Computed values

| compound | space group | system | theory | remark | result | expt. |
|---|---|---|---|---|---|---|
| Cu2NiAg | R3m | - | GGA-PBEsol | doubtful | lattice constant c 25.16 Å | - |
| rhombohedral Mg2SSe | R-3m | -2.4% biaxial strain parallel to (11-20) | GGA-PBEsol | - | lattice constant c 17.98 Å; density 3.649 g/cm³; mean distance to the nearest neighbour 2.575 Å; shortest distance from Mg to its first shell of neighbours 2.555 Å; longest distance from Mg to its first shell of neighbours 2.679 Å; strain normal to the (11-20) plane 1.479 % | - |
| W3MoTe8 | P-6m2 | +2.4% uniaxial strain along [11-20] | rev-vdW-DF2 | - | lattice constant c 28.06 Å; density 8.950 g/cm³; mean distance to the nearest neighbour 2.730 Å; shortest distance from W to its first shell of neighbours 2.731 Å; longest distance from W to its first shell of neighbours 2.748 Å; mean transverse strain -0.494 % | - |
| tetragonal CuO2Sn | P4mm | +3% strain applied along the [100] axis | PBE+D3(BJ) | - | lattice constant c 3.950 Å; density 5.932 g/cm³; mean distance to the nearest neighbour 2.036 Å; shortest distance from Sn to its first shell of neighbours 2.252 Å; longest distance from Sn to its first shell of neighbours 2.283 Å; mean transverse strain -1.653 % | - |
| rhombohedral Ge4HfN8Si | R3m | -1.6% biaxial strain parallel to (10-10) | r²SCAN | - | lattice constant c 14.09 Å; density 7.191 g/cm³; mean distance to the nearest neighbour 1.915 Å; shortest distance from N to its first shell of neighbours 1.862 Å; longest distance from N to its first shell of neighbours 2.047 Å; strain normal to the (10-10) plane 1.200 % | - |
| tetragonal ZnO (zinc oxide) | P4/mmm | -1% biaxial strain parallel to (001) | rev-vdW-DF2 | doubtful | lattice constant c 3.565 Å; strain normal to the (001) plane -0.147 % | - |
| MgGeO2 | P4mm | - | rev-vdW-DF2 | doubtful | lattice constant c 4.415 Å | - |
| trigonal AuCuSn2 | P-3m1 | -2.4% biaxial strain parallel to (10-10) | GGA-PBE | - | lattice constant c 5.207 Å; density 9.819 g/cm³; mean distance to the nearest neighbour 2.681 Å; shortest distance from Cu to its first shell of neighbours 2.604 Å; longest distance from Cu to its first shell of neighbours 2.788 Å; strain normal to the (10-10) plane 3.004 % | unstrained AuCuSn2 (P-3m1): a = 4.26, c = 5.269 Å (single crystal, X-ray diffraction) |
| Sc2Ag5Al | R-3m | -1% uniaxial strain along [11-20] | GGA-PBE | - | lattice constant c 23.07 Å; density 7.420 g/cm³; mean distance to the nearest neighbour 2.833 Å; shortest distance from Sc to its first shell of neighbours 2.837 Å; longest distance from Sc to its first shell of neighbours 3.391 Å; mean transverse strain 0.432 % | - |
| In2PAs | R3m | +3% uniaxial strain along [11-20] | GGA-PBEsol | - | lattice constant c 41.24 Å; density 5.135 g/cm³; mean distance to the nearest neighbour 2.578 Å; shortest distance from In to its first shell of neighbours 2.550 Å; longest distance from In to its first shell of neighbours 2.636 Å; mean transverse strain -0.860 % | - |
| hexagonal CoCu | P-6m2 | +0.75% biaxial strain parallel to (10-10) | GGA-PBEsol | - | lattice constant c 4.215 Å; density 9.188 g/cm³; mean distance to the nearest neighbour 2.454 Å; shortest distance from Co to its first shell of neighbours 2.454 Å; longest distance from Co to its first shell of neighbours 2.546 Å; strain normal to the (10-10) plane -0.609 % | - |
| trirutile-type lithium hexafluorotitanate | - | -1% strain applied along the [100] axis | GGA-PBE | - | lattice constant c 9.071 Å; density 2.906 g/cm³; mean distance to the nearest neighbour 1.925 Å; shortest distance from Li to its first shell of neighbours 2.045 Å; longest distance from Li to its first shell of neighbours 2.120 Å; mean transverse strain 0.294 % | unstrained Li2TiF6 (P42/mnm): a = 4.63, c = 8.935 Å (diffraction) |
| trigonal Se | P3121 | - | r2SCAN+D3(BJ) | - | lattice constant c 5.023 Å; density 4.836 g/cm³; mean distance to the nearest neighbour 2.383 Å; shortest distance from Se to its first shell of neighbours 2.383 Å; longest distance from Se to its first shell of neighbours 2.383 Å | a = 4.36, c = 4.95 Å (gray (hexagonal)), density 4.79 g/cm³ (α, blue, hexagonal, 293 K) |
| rhombohedral Cs4I12SnZr | R-3m | +0.75% biaxial strain parallel to (11-20) | GGA-PBE | - | lattice constant c 41.90 Å; density 4.275 g/cm³; mean distance to the nearest neighbour 3.196 Å; shortest distance from Sn to its first shell of neighbours 2.910 Å; longest distance from Sn to its first shell of neighbours 2.914 Å; strain normal to the (11-20) plane -0.487 % | - |
| tetragonal CoNi2RuSi8 | P4mm | -3% biaxial strain parallel to (100) | GGA-PBEsol | - | lattice constant c 10.70 Å; density 5.408 g/cm³; mean distance to the nearest neighbour 2.286 Å; shortest distance from Co to its first shell of neighbours 2.229 Å; longest distance from Co to its first shell of neighbours 2.334 Å; strain normal to the (100) plane 2.983 % | - |
| rhombohedral Cd2O5Zn3 | R3m | +1.5% biaxial strain parallel to (10-10) | GGA-PBE | - | lattice constant c 43.22 Å; density 5.818 g/cm³; mean distance to the nearest neighbour 2.041 Å; shortest distance from O to its first shell of neighbours 1.978 Å; longest distance from O to its first shell of neighbours 2.244 Å; strain normal to the (10-10) plane -1.778 % | - |